Computed values

α-nitrogen (N) by MACE-MPA-0+D3(BJ) (machine-learned potential) (remark: without LO-TO splitting) → maximum zone-center phonon frequency (no LO-TO splitting) 2418 1/cm; vs measured: highest zone-centre phonon 2328 cm⁻¹ (Raman)